Simulation summary

Formula	Space group	Case	Theory	Remark	Result	expt.
RuPSe	P21/c	-	DFT-r2SCAN	-	shear modulus 108 GPa; Young's modulus 265 GPa	-
SrSi4O9	C2/m	-	DFT-HSE06	-	calculated least direct gap 6.69 eV	-
Nb$_5$Ga$_7$Li$_4$O$_{10}$	#187	-	DFT-r2SCAN	-	magnetic moment 0.0 μB/atom	-
Ca$_9$Si$_4$O$_{18}$	#14	-	DFT-HSE06	-	calculated least direct gap 4.31 eV; density 2.85 g/cm³; energy above competing phases 62 meV/atom	-
Bi$_2$PbS$_4$	#166	-	DFT-r2SCAN	-	bulk modulus 26 GPa	Bi2PbS4 (galenobismutite, Pnma): bulk modulus 43.9 GPa (single crystal, single-crystal X-ray diffraction)
WNb$_2$O$_8$	#31	-	DFT-HSE06	-	calculated least direct gap 4.00 eV	-
Cu$_2$Mg$_3$	#213	-	DFT (LDA)	-	density 4.27 g/cm³; energy above competing phases 67 meV/atom; states at Fermi level 0.28 per eV per atom	-
LiPrO2	P21/c	(102) surface	DFT-r2SCAN	-	surface energy 0.9 J/m2	-
Ti2AlSi3	Amm2	(001) surface, slab: large	BEEF-vdW, on RPBE's structures	-	adsorption energy of H by BEEF-vdW 0.33 eV	-
CdInBr3	Pnma	-	DFT-r2SCAN	-	magnetic moment 0.0 μB/atom	-
NiGa2S4	P-3m1	-	r2SCAN+rVV10	-	volume 19 Å³/atom	-
Zn$_3$Ni$_4$Ge	#12	-	DFT-r2SCAN	-	formation energy -0.2 eV/atom	-
SnSc$_2$Sm$_2$SiO	#12	-	DFT-r2SCAN	-	volume 21 Å³/atom	-
Li2MoO4	R-3	-	r2SCAN+U	-	density 3.07 g/cm³; energy above competing phases -58 meV/atom	density 3.03 g/cm³ (single crystal)
Hf6Sn3C4	P63/mmc	-	DFT-PBEsol	-	magnetic moment 0.0 μB/atom	-
ordered Na$_{0.5}$Li$_{0.5}$La$_2$CoO$_6$	#14	-	DFT-r2SCAN	-	magnetic moment 0.2 μB/atom	-
Hf$_2$N$_2$Te(0001) slab	#164	-	DFT-r2SCAN	-	surface energy 0.6 J/m2	-
Ni2ZnSi	P4/mmm	(110) surface, no spin	DFT-r2SCAN	-	work function 4.8 eV	-
Sc4ZrN5	Immm	-	r2SCAN+rVV10	-	volume 11 Å³/atom	-
ScZnLiO$_3$	#62	-	DFT-HSE06	-	calculated band gap 4.9 eV	-
Bi$_2$O$_3$	#56	-	DFT-HSE06	-	volume 19 Å³/atom	volume 17.62 Å³/atom (293 K, diffraction)
NiV2O6	C2/m	element: Li	r2SCAN+U	-	calculated band gap once filled with Li 0.72 eV	-
MgLuLa$_2$Si$_2$O$_9$F	#1	-	r2SCAN+U ΔSCF	-	Stokes shift of Ce³⁺ 0.23 eV	-
Cd$_3$Hg$_2$Au$_4$(110) slab	#139	-	RPBE	relaxed again to a volume 9% larger than its try's	adsorption energy of O by RPBE 2.03 eV; adsorption energy of OOH by RPBE 3.86 eV; adsorption energy of O less that of OOH by RPBE -1.83 eV	-